Computed values

HSE06 predicts that Na2Ga2O(BO3)2 (Ama2, no. 40) has an enthalpy of formation of -2.21 eV per atom.
r2SCAN gives (PH4)(HF2) (P-421m, no. 113) a magnetic moment per atom of 0.00 Bohr magnetons per atom.
DD-r2SCANH with spin-orbit coupling gives K2Se3 (Pnma, no. 62) a calculated bandgap of 2.35 eV.
r2SCAN+U+rVV10 predicts that RbMnTiO4 (P21/m, no. 11) has a volumetric mass density of 4.37 g/cm3 and an energy relative to the most stable decomposition products of 6 meV per atom.
r2SCAN predicts that In2CrS4 (I41/amd, no. 141) has a magnetic moment per atom of 0.00 Bohr magnetons per atom.
r2SCAN predicts that SrMgSi (Pnma, no. 62) has an enthalpy of formation of -0.47 eV per atom.
PBE predicts that Ca2Mn2NiSb4 (P4mm, no. 99) has an enthalpy of formation of -0.43 eV per atom.
r2SCAN gives GdHfF7 (P21, no. 4) a volumetric mass density of 5.46 g/cm3, an energy relative to the most stable decomposition products of 13 meV per atom and a cohesive energy of 6.05 eV per atom.
r2SCAN+U gives NiSc2TiO6 (R3) a magnetic moment per atom of 0.20 Bohr magnetons per atom.
r2SCAN gives Mn4CoB2P (I4/mcm, no. 140) an enthalpy of formation of -0.47 eV per atom.
HSE06 predicts that Li4NF (I41/a, no. 88) has an enthalpy of formation of -1.25 eV per atom.
r2SCAN predicts that LuThIr (Pnma, no. 62) has an enthalpy of formation of -0.80 eV per atom.
Measurements on CeCo2Si2 (I4/mmm) find a volume of 15.34 Å³/atom (diffraction). PBE predicts that CeCo2Si2 (I4/mmm, no. 139) has a mean atomic volume of 15.2 Å^3/atom.
r2SCAN predicts that HgPdS2 (C2/m, no. 12) has an enthalpy of formation of -0.33 eV per atom.
In experiments on CaFe2O4 (Pnma), the ordered moment is 4 μB (for Fe, 4.2 K). r2SCAN+U predicts that CaFe2O4 (C2/c, no. 15) has a largest local moment of 3.98 μB, a μ_0M of 0.00 T and a min(E_non-FM) − E_FM of -1 meV per magnetic atom.
r2SCAN+U predicts that Cs3VO4 (P213, no. 198) (spin-restricted) has a mean atomic volume of 23.2 Å^3/atom.
HSE06 predicts that ThSnBr6 (P-6, no. 174) has a calculated bandgap of 3.51 eV.
PBE gives TmNiAl2 (Cmcm, no. 63) a volumetric mass density of 6.73 g/cm3, an energy relative to the most stable decomposition products of -33 meV per atom and a DOS(E_F) of 0.44 per eV per atom.
r2SCAN+U predicts that Ba3Ti2Tc2O11 (Cmm2) has a magnetic moment per atom of 0.00 Bohr magnetons per atom.
r2SCAN+rVV10 predicts that Na2CaC (Fm-3m, no. 225) has a mean atomic volume of 16.9 Å^3/atom.
r2SCAN+U predicts that hexagonal CePO4 has a calculated bandgap of 1.99 eV.
r2SCAN gives Na2MnF4 (P-3, no. 147) a volumetric mass density of 3.11 g/cm3, an energy relative to the most stable decomposition products of 36 meV per atom and a cohesive energy of 4.17 eV per atom.
r2SCAN gives TlMn7O12 (Im-3) a volumetric mass density of 6.41 g/cm3, a cohesive energy of 4.84 eV per atom and a DOS(E_F) of 0.17 per eV per atom.
r2SCAN gives Tl4V2O7 (P-3m1) a calculated E_g (direct) of 2.71 eV.
r2SCAN+rVV10 predicts that CsAuCl3 (P-421c, no. 114) has a volumetric mass density of 4.24 g/cm3, an energy relative to the most stable decomposition products of 71 meV per atom and a cohesive energy of 2.95 eV per atom.
r2SCAN gives Heusler Co2HfSn an enthalpy of formation of -0.39 eV per atom.
r2SCAN+D4 gives SbBr4Cl (C2/m, no. 12) a magnetic moment per atom of 0.00 Bohr magnetons per atom.
r2SCAN predicts that BaP2O6 (Pc) has a magnetic moment per atom of 0.00 Bohr magnetons per atom.
When B2O3 (P3121) is measured, the volume is 9.05 Å³/atom (diffraction). r2SCAN predicts that alpha-B2O3 (P3121) has a mean atomic volume of 9.1 Å^3/atom.
HSE06 predicts that KRuO3 (R-3) has a calculated bandgap of 2.20 eV.
PBEsol+DMFT at 600 K predicts that MgCoO2 (R-3m, no. 166) (double counting: following, kelvin: 600) has a share of the density of states projected onto magnetic ions at the poorer gap edge in dynamical mean-field theory (0 if there is no gap or a wide band sets it) of 90 % and a mean persistent Co moment (DMFT) of 2.9 μB.
r2SCAN+D4 gives (As4S4)(SBr2) (P1, no. 1) an enthalpy of formation of -0.09 eV per atom.